Calculated properties

PBEsol gives PdPtGeSi (Pm) (under biaxial strain of +1% in the (001) plane) a longest Pt–X distance (X = first-shell neighbor) of 2.963 Å and a lattice strain Δd/d0 of the (001) planes of -1.041 %.

rev-vdW-DF2 gives GaPbTe (R-3m) (-1.5% biaxial strain in (0001), no Poisson relaxation) a mean nearest-neighbor separation of 2.723 Å, a shortest Ga–X distance (X in the first shell) of 2.656 Å and a longest Ga–X distance (X = first-shell neighbor) of 2.856 Å.

mBJ gives HgSiO3 (C2/m) a conduction-band effective mass of 0.36 m0.

PBE+D3(BJ) predicts that ordered MoS1.5Se0.5 (P-6m2) (ordered P-6m2 structure with 20% unlike-atom pairs) has a crystal density of 5.698 g/cm3, a mean nearest-neighbor separation of 2.422 Å, an a of 3.179 Å and a c of 24.45 Å.

PBEsol predicts that TiIrO3 (R3c) (under 5 GPa pressure) has a magnetic moment per atom of 0.17 μB per atom.

WC predicts that HgCd7S6Te2 (P3m1) has a computed band gap Eg of 0.00 eV.

PET-OMAD-S (machine-learned potential) predicts that PbSi5Ge6 (C2) has a ΔEf of 0.09 eV per atom.

TASK gives ordered Al0.5Ga0.5Sb (P-4m2) a computed min. direct gap of 1.214 eV.

PBE predicts that YScAlN3 (C2/m) has a ΔEf of -1.44 eV per atom.

WC gives VCoSi (F-43m) a computed min. direct gap of 1.015 eV.

SevenNet-0 (machine-learned potential) gives ordered Hf0.5Zr0.5Ta1.5Nb0.5C3 (Cm) (uniaxial [001] strain of +2.25%) an E_strain of 5.585 meV per atom and a σ (uniaxial, tension positive) of 6.812 GPa.

WC gives SrPbTi2O6 (I-42m) (remark: doubtful) a directionally averaged hole effective mass (harmonic mean) of 1.036 m0.

In the lab, Nb2O5 (C2/c) shows a volume of 11.91 Å³/atom (diffraction). r²SCAN predicts that Nb2O5 (I4/mmm) has a volume of 18.8 A^3/atom.

r²SCAN+rVV10 gives Ta2WCN2 (Amm2) (uniaxial [010] strain of +1.5%) a volume of 11.4 A^3/atom.

r²SCAN+D3(BJ) gives ordered Sn0.75Ge0.25SSe (P-3m1) a conduction-band effective mass of 0.61 m0.

PBEsol gives Mo3CrN4 (P2/m) (under biaxial strain of +1% in the (001) plane) (remark: doubtful) an average DOS within approximately ±0.2 eV of the Fermi level of 0.528 states/eV per atom, an E_strain of 3.908 meV per atom and a mean in-plane stress σ∥ (positive = tensile) of 6.891 GPa.

MACE-MPA-0 (machine-learned potential) predicts that Fe2Co2PdNi (P4/mmm) has a shear modulus (VRH average) of 54.09 GPa, a Hill-averaged Young's modulus of 146.5 GPa, a C11 of 185.4 GPa, a C12 of 166.8 GPa, a C13 of 150.2 GPa and a C33 of 202.1 GPa.

PET-MAD-S 1.6 (machine-learned potential) predicts that Mo6AgS8 Chevrel phase (uniaxial [1-100] strain of -0.75%) has an E_strain of 0.157 meV per atom and a σ (uniaxial, tension positive) of -0.347 GPa.

PBEsol gives ordered Ge0.5Si0.5O2 (P21) (uniaxial [100] strain of +1.5%) a computed band gap Eg of 4.13 eV.

rev-vdW-DF2 gives GeSb2Se2Te2 (R3m) (under biaxial strain of -1.6% in the (0001) plane) a volume of 28.1 A^3/atom.

r²SCAN+rVV10 predicts that Al2TaVO8 (P2) (remark: doubtful) has a directionally averaged hole effective mass (harmonic mean) of 1.246 m0.

r²SCAN gives Re6IrPd (P-6m2) (remark: doubtful: it includes the strain energy of another functional's geometry) a ΔEf of -0.15 eV per atom.

SevenNet-l3i5 (machine-learned potential) predicts that Ti2PbSnO6 (Pmm2) has a ΔEf of -1.70 eV per atom.

rVV10 predicts that RhCo (P-6m2) (under biaxial strain of +1% in the (11-20) plane) has a D(EF) of 1.109 states/eV per atom, an average vF of 3.580 10⁵ m/s, a spin polarization near EF of -30.25 %, a largest on-site spin moment of 1.940 μ_B, an E_strain of 3.066 meV per atom and a mean in-plane stress σ∥ (positive = tensile) of 3.991 GPa.

PBE gives Ge2SbVO6 (Amm2) a conduction-band effective mass of 1.36 m0.

PBEsol predicts that RuNi3Si8 (Cmmm) has a longest Ru–X distance (X = first-shell neighbor) of 2.397 Å.

PBE predicts that PdFe (R-3m) (on the lattice of NiFe) has a computed band gap Eg of 0.00 eV.

PBE predicts that a sheet of ordered In0.75Ga0.25Se has a computed band gap Eg of 1.67 eV.

As measured, ZnTiO3 (R-3) has a density of 5.16 g/cm³. PBEsol predicts that ZnTiO3 (C2/m) has an a of 12.82 Å, a lattice parameter b of 3.166 Å, a c of 5.814 Å, a crystal density of 4.639 g/cm3, a mean nearest-neighbor separation of 1.856 Å and an angle β between the conventional lattice vectors a and c of 101.9 °.

LDA gives GaBNAs (R3m) a ΔEf of -0.43 eV per atom.

PBE+SOC gives a sheet of ordered W0.5Mo0.5S2 (uniaxial strain of +1.5% in the sheet plane, transverse to the shortest primitive vector) a work function Φ of 5.65 eV.

PBE gives MgCdZn2S4 (P3m1) a bulk elastic modulus of 61 GPa.